DFT results

Sr2RuNbO6 (I4/m) (-1% uniaxial strain along [110]) was studied in DFT-PBE, where its density of states within about 0.2 eV of the Fermi level equals 0.315 states/eV per atom, its spin polarisation near the Fermi level equals -82.80 % and its largest spin moment on one atom equals 0.796 μB. CoAu2Cu (C2/m) (+1% biaxial strain in the (100) plane) was studied in RPBE, where its volume equals 16 Å³ per atom. tellurium (Te) (No. 221) (at 4 GPa) was studied in AM05, where its volume equals 29 Å³ per atom. When Te (P3221) at ambient pressure is measured, the volume is 33.77 Å³/atom (diffraction). yttrium mononitride (YN) (No. 225) (on the lattice of ScN) was studied in PBEsol+SOC (remark: doubtful), where its density of states within about 0.2 eV of the Fermi level equals 0.047 states/eV per atom. YAlTaNbO8 (No. 3) (on the lattice of YScTaNbO8) was studied in mBJ, where its calculated smallest direct gap equals 4.100 eV. Within DFT-PBE, MoGaAs (No. 107) (+1.6% biaxial strain in the (110) plane, other dimensions held) is found to have a density of states within about 0.2 eV of the Fermi level of 0.234 states/eV per atom and a mean Fermi velocity of 3.529 10⁵ m/s. Within SCAN, InAl3AsBi3 (Cm) (remark: doubtful: it includes the strain energy of another functional's geometry) is found to have a formation energy of -0.1 eV per atom. Within DFT-PBEsol, Cu2ZnGeTe4 (No. 121) (+1.5% uniaxial strain along [001]) is found to have a lattice constant a of 5.957 Å, a lattice constant c of 12.03 Å, a density of 6.032 g/cm³, a mean distance to the nearest neighbour of 2.560 Å, a shortest distance from Te to its first shell of neighbours of 2.530 Å and a longest distance from Te to its first shell of neighbours of 2.649 Å. In the lab, unstrained Cu2ZnGeTe4 (I-42m) shows a = 5.954 Å (reported as stannite, Cu/Zn disorder likely, X-ray diffraction). In the lab, unstrained Cu2ZnGeTe4 (stannite, I-42m) shows a density of 6.067 g/cm³ (300 K, X-ray). Within PBE+D3, hexagonal lithium phosphide (No. 194) (+2% biaxial strain in the (0001) plane) is found to have a lowest optical phonon at the zone centre (negative if imaginary) of 124.1 cm⁻¹. Within HSE06@PBE, cadmium dolomite (Mg0.5Cd0.5CO3) (-0.5% biaxial strain in the (0001) plane) is found to have a calculated smallest direct gap of 6.173 eV. Zr3Fe4Sb2 (No. 189) (at 3 GPa) was studied in DFT-PBEsol, where its change in volume equals -1.840 %. Within DFT-PBEsol, RuPtS4 (No. 65) is found to have a density of 6.711 g/cm³, a mean distance to the nearest neighbour of 2.316 Å, a lattice constant a of 7.496 Å, a lattice constant b of 7.551 Å, a lattice constant c of 3.710 Å and a mean distance from the Pt site to its 6 nearest neighbours of 2.359 Å. TaSbO5 (No. 63) was studied in DFT-PBE, where its volume equals 19 Å³ per atom. Within Stillinger-Weber (force field), Cd4Zn2Se3Te3 (No. 8) (-3.6% uniaxial strain along [010]) is found to have an energy relative to the unstrained cell of 7.247 meV/atom and a uniaxial stress, positive in tension of -2.289 GPa. Sn2GeSiO8 (I-4) was studied in DFT-PBE (remark: doubtful), where its hole mass (harmonic mean over directions) equals 8.751 m_e. Rh3Si2Se2 (No. 166) was studied in DFT-r2SCAN, where its density equals 7.676 g/cm³, its mean distance to the nearest neighbour equals 2.443 Å, its lattice constant a equals 5.516 Å, its lattice constant c equals 12.88 Å and its mean distance from the Si site to its first shell of neighbours equals 2.688 Å.